Computed values

- SnO<sub>2</sub> (#152): MACE-MPA-0 (machine-learned potential) shear modulus (VRH average) 4.45 GPa, E<sub>VRH</sub> 10.46 GPa, C<sub>11</sub> 15.88 GPa, C<sub>12</sub> 4.97 GPa, C<sub>13</sub> -1.51 GPa, C<sub>33</sub> 14.00 GPa [experiment: SnO2 (P42/mnm): shear modulus = 98 GPa (polycrystal, ultrasonic), Young's modulus = 262 GPa (single crystal, Voigt-Reuss-Hill average of ultrasonic elastic constants)]
- AgCuAl<sub>2</sub> (#160): MACE-MPA-0 (machine-learned potential) shear modulus (VRH average) 30.25 GPa, E<sub>VRH</sub> 81.75 GPa, C<sub>11</sub> 121.9 GPa, C<sub>12</sub> 74.68 GPa, C<sub>13</sub> 67.41 GPa, C<sub>33</sub> 169.0 GPa
- Mg<sub>3</sub>Si<sub>2</sub>GeN<sub>6</sub> (#157): PBEsol shear modulus (VRH average) 78.54 GPa, E<sub>VRH</sub> 200.9 GPa, highest zone-center phonon frequency of the computed cell 1016 cm⁻¹, mixing energy relative to MgGeN<sub>2</sub> and MgSiN<sub>2</sub> in the P3m1 structure -6.944 meV atom⁻¹
- Nb<sub>4</sub>C<sub>4</sub>N (#8): PET-OMat-S (machine-learned potential) shear modulus (VRH average) 146.6 GPa, E<sub>VRH</sub> 361.5 GPa, highest zone-center phonon frequency of the computed cell 679.7 cm⁻¹, mixing energy relative to Nb<sub>4</sub>N<sub>5</sub> and Nb<sub>4</sub>C<sub>5</sub> in the I4/m structure -0.159 meV atom⁻¹, Poisson's ratio ν<sub>H</sub> in the Hill approximation 0.233, longitudinal wave velocity of the polycrystalline aggregate 8.001 km s⁻¹
- ordered Ag<sub>3</sub>CrO<sub>4</sub>Br<sub>0.5</sub>Cl<sub>0.5</sub> (#99): PET-MAD-S 1.6 (machine-learned potential) shear modulus (VRH average) 9.55 GPa, E<sub>VRH</sub> 27.21 GPa, highest zone-center phonon frequency of the computed cell 839.0 cm⁻¹, Poisson's ratio ν<sub>H</sub> in the Hill approximation 0.424, longitudinal wave velocity of the polycrystalline aggregate 3.574 km s⁻¹, polycrystalline shear wave velocity 1.299 km s⁻¹
- AuAlTe2 (P3m1): PET-OMat-S (machine-learned potential) shear modulus (VRH average) 9.54 GPa, E<sub>VRH</sub> 26.62 GPa, C<sub>11</sub> 59.01 GPa, C<sub>12</sub> 49.63 GPa, C<sub>13</sub> 22.22 GPa, C<sub>33</sub> 74.84 GPa
- Mg<sub>2</sub>Zn<sub>4</sub>S<sub>3</sub>Te<sub>3</sub> (#8): PET-OMAD-S (machine-learned potential) shear modulus (VRH average) 20.43 GPa, E<sub>VRH</sub> 54.27 GPa, highest zone-center phonon frequency of the computed cell 353.1 cm⁻¹, mixing energy relative to Mg<sub>2</sub>STe and Zn<sub>2</sub>STe in the P3m1 structure 6.730 meV atom⁻¹, Poisson's ratio ν<sub>H</sub> in the Hill approximation 0.328, longitudinal wave velocity of the polycrystalline aggregate 4.258 km s⁻¹
- c-BN: r²SCAN shear modulus (VRH average) 402.2 GPa, E<sub>VRH</sub> 898.9 GPa, C<sub>11</sub> 820.4 GPa, C<sub>12</sub> 177.2 GPa, C<sub>44</sub> 467.1 GPa, Poisson's ratio ν<sub>H</sub> in the Hill approximation 0.117 [experiment: shear modulus = 409 GPa (cubic), Young's modulus = 890 GPa (cubic), C11 = 820 GPa (cubic, 298 K), C12 = 190 GPa, C44 = 480 GPa, Poisson's ratio = 0.121 (cubic, 298 K, isotropic aggregate average from single-crystal elastic constants)]
- SeS<sub>2</sub> (#5): PBE+D3(BJ) shear modulus (VRH average) 11.53 GPa, E<sub>VRH</sub> 28.64 GPa, Poisson's ratio ν<sub>H</sub> in the Hill approximation 0.241
- ordered InAl<sub>0.5</sub>Ga<sub>0.5</sub>O<sub>3</sub> (#146): MACE-MPA-0 (machine-learned potential) shear modulus (VRH average) 81.32 GPa, E<sub>VRH</sub> 210.1 GPa, highest zone-center phonon frequency of the computed cell 628.1 cm⁻¹, mixing energy relative to InGaO<sub>3</sub> and InAlO<sub>3</sub> in the R3c structure 2.116 meV atom⁻¹, Poisson's ratio ν<sub>H</sub> in the Hill approximation 0.291, longitudinal wave velocity of the polycrystalline aggregate 6.582 km s⁻¹
- ordered Mo<sub>0.75</sub>W<sub>0.25</sub>GeSi (#107): PET-OMat-S (machine-learned potential) shear modulus (VRH average) 139.1 GPa, E<sub>VRH</sub> 330.9 GPa, C<sub>11</sub> 390.5 GPa, C<sub>12</sub> 51.34 GPa, C<sub>13</sub> 83.98 GPa, C<sub>33</sub> 377.4 GPa
- antifluorite Mg2Ge (Fm-3m): LDA shear modulus (VRH average) 47.94 GPa, E<sub>VRH</sub> 112.8 GPa, C<sub>11</sub> 122.4 GPa, C<sub>12</sub> 25.80 GPa, C<sub>44</sub> 47.69 GPa, Poisson's ratio ν<sub>H</sub> in the Hill approximation 0.176 [experiment: shear modulus = 46.9 GPa (single crystal, isotropic average of measured single-crystal elastic constants), C11 = 117.9 GPa (sound velocities), C12 = 23 GPa (sound velocities), C44 = 46.5 GPa]
- LiCuBi<sub>2</sub>O<sub>6</sub> (#155): MACE-MPA-0 (machine-learned potential) shear modulus (VRH average) 33.33 GPa, E<sub>VRH</sub> 87.85 GPa, highest zone-center phonon frequency of the computed cell 506.5 cm⁻¹, mixing energy relative to LiBiO<sub>3</sub> and CuBiO<sub>3</sub> in the R-3c structure 2.782 meV atom⁻¹, Poisson's ratio ν<sub>H</sub> in the Hill approximation 0.318, longitudinal wave velocity of the polycrystalline aggregate 4.141 km s⁻¹
- ordered Hf<sub>0.5</sub>Zr<sub>0.5</sub>RuSb (#160): PET-OMAD-S (machine-learned potential) shear modulus (VRH average) 25.94 GPa, E<sub>VRH</sub> 73.19 GPa, C<sub>11</sub> 172.4 GPa, C<sub>12</sub> 117.5 GPa, C<sub>13</sub> 120.9 GPa, C<sub>33</sub> 167.1 GPa
- Ta<sub>2</sub>NbRu<sub>3</sub> (#123): PET-OMat-S (machine-learned potential) shear modulus (VRH average) 71.58 GPa, E<sub>VRH</sub> 194.0 GPa, C<sub>11</sub> 330.7 GPa, C<sub>12</sub> 146.4 GPa, C<sub>13</sub> 188.3 GPa, C<sub>33</sub> 303.1 GPa
- Cd3SSeTe (Cm): Stillinger-Weber (force field) shear modulus (VRH average) 28.69 GPa, E<sub>VRH</sub> 72.51 GPa, Poisson's ratio ν<sub>H</sub> in the Hill approximation 0.264, longitudinal wave velocity of the polycrystalline aggregate 4.006 km s⁻¹, polycrystalline shear wave velocity 2.269 km s⁻¹, θ<sub>D</sub> from elastic constants 245.6 K
- Ag<sub>3</sub>NbO<sub>4</sub> (#15): PET-OMat-S (machine-learned potential) (remark: doubtful: it relaxed to a cell whose proportions differ from the given one's by over 8%) shear modulus (VRH average) 11.68 GPa, E<sub>VRH</sub> 32.26 GPa, highest zone-center phonon frequency of the computed cell 760.7 cm⁻¹, Poisson's ratio ν<sub>H</sub> in the Hill approximation 0.381, longitudinal wave velocity of the polycrystalline aggregate 3.164 km s⁻¹, polycrystalline shear wave velocity 1.387 km s⁻¹
- rock salt BaO: PBE shear modulus (VRH average) 37.65 GPa, E<sub>VRH</sub> 95.43 GPa, C<sub>11</sub> 121.1 GPa, C<sub>12</sub> 41.94 GPa, C<sub>44</sub> 36.42 GPa, Poisson's ratio ν<sub>H</sub> in the Hill approximation 0.267 [experiment: shear modulus = 36.7 GPa (rock salt, 280 K, adiabatic, Hill average of single-crystal constants, ultrasonic pulse), C11 = 126.1 GPa (experimental value quoted from Madelung's handbook), C12 = 50 GPa, C44 = 35.5 GPa (single crystal, 293 K, ultrasonic), Poisson's ratio = 0.297 (isotropic average of measured elastic constants)]
- ordered Cs<sub>0.5</sub>Rb<sub>0.5</sub>Br<sub>0.5</sub>I<sub>0.5</sub> (#139): PET-OMat-S (machine-learned potential) shear modulus (VRH average) 4.25 GPa, E<sub>VRH</sub> 11.34 GPa, highest zone-center phonon frequency of the computed cell 78.50 cm⁻¹, mixing energy relative to Cs<sub>2</sub>BrI and Rb<sub>2</sub>BrI in the P4/mmm structure 5.984 meV atom⁻¹, Poisson's ratio ν<sub>H</sub> in the Hill approximation 0.335, longitudinal wave velocity of the polycrystalline aggregate 2.066 km s⁻¹
- Li<sub>2</sub>AlBS<sub>4</sub> (#82): PET-OMAD-S (machine-learned potential) shear modulus (VRH average) 24.45 GPa, E<sub>VRH</sub> 64.04 GPa, highest zone-center phonon frequency of the computed cell 632.5 cm⁻¹, mixing energy relative to LiBS<sub>2</sub> and LiAlS<sub>2</sub> in the I-42d structure 23.95 meV atom⁻¹, Poisson's ratio ν<sub>H</sub> in the Hill approximation 0.309, longitudinal wave velocity of the polycrystalline aggregate 6.369 km s⁻¹
- NaLaOSe (R3m): SevenNet-0+D3(BJ) (machine-learned potential) (remark: doubtful: the cell is unstable against strain in DFT) shear modulus (VRH average) 14.52 GPa, E<sub>VRH</sub> 39.49 GPa, C<sub>11</sub> 103.2 GPa, C<sub>12</sub> 63.25 GPa, C<sub>13</sub> 27.48 GPa, C<sub>33</sub> 43.80 GPa
- ScTaO<sub>4</sub> (#12): SevenNet-0 (machine-learned potential) shear modulus (VRH average) 49.52 GPa, E<sub>VRH</sub> 134.1 GPa, highest zone-center phonon frequency of the computed cell 832.5 cm⁻¹, Poisson's ratio ν<sub>H</sub> in the Hill approximation 0.354, longitudinal wave velocity of the polycrystalline aggregate 6.191 km s⁻¹, polycrystalline shear wave velocity 2.943 km s⁻¹
- ordered Al<sub>0.7</sub>In<sub>0.1</sub>Ga<sub>0.2</sub>P (#6): MACE-MPA-0+D3(BJ) (machine-learned potential) shear modulus (VRH average) 41.38 GPa, E<sub>VRH</sub> 108.3 GPa, highest zone-center phonon frequency of the computed cell 464.6 cm⁻¹, mixing energy relative to In<sub>4</sub>GaP<sub>5</sub> and Al<sub>4</sub>GaP<sub>5</sub> in the R3m structure 7.182 meV atom⁻¹
- ordered In<sub>0.5</sub>Ga<sub>0.5</sub>Se (#186): PET-OMat-S+D3(BJ) (machine-learned potential) shear modulus (VRH average) 15.74 GPa, E<sub>VRH</sub> 40.19 GPa, C<sub>11</sub> 72.38 GPa, C<sub>12</sub> 24.50 GPa, C<sub>13</sub> 11.82 GPa, C<sub>33</sub> 42.22 GPa